Task: estimate the WC result for orthorhombic Mo2WNb (Cmm2, no. 35).
Answer: electronic density of states near the Fermi level (within about 0.2 eV) 0.483 states/eV per atom and mean magnitude of the group velocity on the Fermi surface 6.872 10⁵ m/s

Task: estimate the mBJ result for monoclinic NbTaO5 (P21/m, no. 11) ((001) plane strained biaxially by +3%).
Answer: calculated E_gap 2.57 eV

Q: What does PBEsol give for orthorhombic Ti2SrBaO6 (Amm2, no. 38)?
A: The enthalpy of formation is -3.05 eV per atom.

Q: What does PBEsol give for monoclinic VTa3N4O4 (Cm, no. 8) (remark: doubtful)?
A: The harmonic average of the effective mass of holes over crystal directions is 1.446 m0.

Q: What does HSE03 give for monoclinic CeGeO4 (C2/c, no. 15) (with the lattice vectors of CeHfO4)?
A: The calculated minimum direct energy gap is 2.614 eV.

Task: estimate the PET-OMat-S (machine-learned potential) result for tetragonal GeScGaSe4 (I-4m2, no. 119) (remark: without LO-TO splitting).
Answer: highest optical phonon frequency at Γ 244 1/cm

Q: What does r2SCAN give for monoclinic In6S7 (P21/m, no. 11)?
A: The mean atomic volume is 23.4 Å3/atom.
When it is measured, the volume is 22.86 Å³/atom (diffraction).

Q: What does PBE give for hexagonal In3ClBr2 (P-6m2, no. 187)?
A: The calculated minimum direct energy gap is 1.183 eV.

Task: estimate the PBEsol result for Sr (Im-3m).
Answer: compression modulus 13 GPa
In the lab, Sr (Fm-3m) shows a bulk modulus of 12.1 GPa.

Q: What does LDA give for Y6AlC2Pb (P4/mmm) (-3% biaxial strain in the (001) plane)?
A: The mean atomic volume is 21.1 Å3/atom.

Task: estimate the PET-OMat-S (machine-learned potential) result for tetragonal BeO (P42/mnm, no. 136) ((001) plane strained biaxially by -1%).
Answer: mean atomic volume 7.2 Å3/atom
In the lab, unstrained BeO (P42/mnm) shows a volume of 6.97 Å³/atom (diffraction).

Task: estimate the PBE0@PBE result for rhombohedral HfPb4O6 (R-3c, no. 167).
Answer: calculated minimum direct energy gap 3.269 eV

Q: What does PBE give for cubic Au (Im-3m, no. 229)?
A: The electronic density of states near the Fermi level (within about 0.2 eV) is 0.295 states/eV per atom, the mean magnitude of the group velocity on the Fermi surface is 13.68 10⁵ m/s and the ΔE vs. FCC is 23.29 meV/atom.

Task: estimate the PBEsol result for a sheet of Zr2Se3S (+1.5% biaxial strain in its plane) (remark: doubtful).
Answer: E_vac − E_VBM 5.81 eV

Q: What does PBEsol give for Pd6ZnBBi (P-6)?
A: The enthalpy of formation is -0.27 eV per atom.

Q: What does PBE give for tetragonal NiCoIrSi6 (I4mm, no. 107) (at a pressure of 3 GPa)?
A: The electronic density of states near the Fermi level (within about 0.2 eV) is 0.282 states/eV per atom.

Q: What does PBEsol give for SnGe2N4 (R3m) (+2.4% shear strain between [1-100] and [11-20])?
A: The elastic strain energy is 2.732 meV/atom and the shear stress component is 3.301 GPa.

Q: What does LDA give for La2Y2Al2O9 (P3m1) (remark: doubtful)?
A: The harmonic average of the effective mass of holes over crystal directions is 8.921 m0.

Q: What does PBE+U give for orthorhombic Sn2Eu4Si3Ge (Amm2, no. 38)?
A: The enthalpy of formation is -0.49 eV per atom.

Task: estimate the rev-vdW-DF2 result for trigonal Pb3Hf3C4Ge2 (P3m1, no. 156).
Answer: mean atomic volume 20.1 Å3/atom

Q: What does r2SCAN give for cubic Laves phase Al2Sc (+0.75% axial strain in the [111] direction)?
A: The electronic density of states near the Fermi level (within about 0.2 eV) is 0.554 states/eV per atom.

Q: What does SCAN give for NiAs-type MoN (P63/mmc) (+6.75% shear strain between [1-100] and [11-20])?
A: The electronic density of states near the Fermi level (within about 0.2 eV) is 0.464 states/eV per atom and the mean magnitude of the group velocity on the Fermi surface is 7.107 10⁵ m/s.

Q: What does HSE06@PBE give for beta-Sn3N4?
A: The calculated E_gap is 1.30 eV.
Measurements on Sn3N4 (γ, spinel, Fd-3m) find a band gap of 1.55 eV.

Task: estimate the PBEsol result for trigonal AlHf2C3 (P-3m1, no. 164).
Answer: mean atomic volume 11.5 Å3/atom

Task: estimate the PBE result for InGa3N4 (Pm) (+1% uniaxial strain along [010]).
Answer: lowest zone-centre optic mode frequency (negative when imaginary) 104.2 1/cm

Task: estimate the LDA result for monoclinic Se3Cl2 (P21/c, no. 14) (-1.2% axial strain in the [100] direction).
Answer: calculated E_gap 1.53 eV

Task: estimate the SevenNet-l3i5 (machine-learned potential) result for trigonal MoV2TiN4 (P-3m1, no. 164) (P-3m1-ordered, unlike-pair fraction 18%).
Answer: mean atomic volume 9.5 Å3/atom

Q: What does SevenNet-0 (machine-learned potential) give for rhombohedral Ga5CdP4 (R3m, no. 160)?
A: The lowest zone-centre optic mode frequency (negative when imaginary) is 33.01 1/cm.

Task: estimate the PBEsol result for orthorhombic ordered WGe0.5Si1.5 (Cmmm, no. 65) (uniaxially strained by -3% along [100], zero transverse strain).
Answer: lowest zone-centre optic mode frequency (negative when imaginary) 125.0 1/cm

Q: What does PBEsol give for Ge3Si7 (Imm2)?
A: The lattice parameter along the a axis is 3.898 Å, the lattice parameter b is 19.47 Å, the c is 5.505 Å, the density is 3.294 g/cc and the mean nearest-neighbor separation is 2.370 Å.

Q: What does PET-OMat-S (machine-learned potential) give for hexagonal Al5Mo (P6322, no. 182) (-1% axial strain in the [0001] direction)?
A: The mean atomic volume is 15.3 Å3/atom.
As measured, unstrained Al5Mo (P6322) has a volume of 15.43 Å³/atom (diffraction).

Q: What does revTPSS give for hexagonal Sc2MgC2 (P-6m2, no. 187) ((0001) plane strained biaxially by -0.5%)?
A: The elastic strain energy is 0.850 meV/atom and the direction-averaged in-plane stress σip (positive for tension) is -1.257 GPa.